Calculated properties

compound & symmetry & system & functional & remark & result & experimental value \\
\hline
BaSrPBr & R3m & - & DSH & - & calculated smallest valence-to-conduction band gap at the same k-point 2.821 eV & - \\
tetragonal SnSrN2 & I-42d & lattice parameters set to CaSnN2 values & RS-DDH & - & calculated smallest valence-to-conduction band gap at the same k-point 2.984 eV & - \\
ordered Mg$_{0.5}$Hg$_{0.5}$Te & P$\bar{4}$m2 & ε$_{biax}$ = -1% in the (001) plane & BLYP & - & calculated smallest valence-to-conduction band gap at the same k-point 0.532 eV & - \\
In$_{3}$B$_{2}$As$_{5}$ & Imm2 & - & HSEsol & - & calculated smallest valence-to-conduction band gap at the same k-point 0.638 eV; orientationally averaged effective hole mass (harmonic average) 0.112 m₀ & - \\
Cs$_{2}$SeCl$_{4}$Br$_{2}$ & I4/mmm & ε$_{biax}$ = -3% in the (001) plane & HSE06 & - & calculated smallest valence-to-conduction band gap at the same k-point 3.212 eV & - \\
chalcopyrite silver aluminum selenide & - & - & HSE06 & - & calculated smallest valence-to-conduction band gap at the same k-point 2.312 eV & band gap 2.55 eV \\
strontium silver fluoride SrAg$_{6}$F$_{8}$ & R$\bar{3}$ & +1.5% strain applied along the [1$\bar{1}$00] axis & HSE06 & - & calculated smallest valence-to-conduction band gap at the same k-point 2.466 eV & - \\
alpha-krypton difluoride & - & at 4 GPa & HISS & - & calculated smallest valence-to-conduction band gap at the same k-point 6.313 eV & - \\
InAl$_{2}$BN$_{4}$ & P$\bar{4}$2m & +3.6% strain applied along the [001] axis & DD-PBE0 & - & calculated smallest valence-to-conduction band gap at the same k-point 3.463 eV & - \\
ordered CdS$_{0.25}$Se$_{0.75}$ & Pmmm & keeping the Sn$_{4}$SSe$_{3}$ lattice & HSE06 & doubtful & calculated smallest valence-to-conduction band gap at the same k-point 0.553 eV & - \\
hafnium tin oxide HfSnO$_{4}$ & I$\bar{4}$m2 & ε$_{biax}$ = -0.8% in the (110) plane & M08-SO & - & calculated smallest valence-to-conduction band gap at the same k-point 8.247 eV & - \\
strontium lanthanum silver fluoride Sr$_{2}$LaAgF$_{8}$ & I4/mmm & - & DD-RSH-CAM & - & calculated smallest valence-to-conduction band gap at the same k-point 9.253 eV & - \\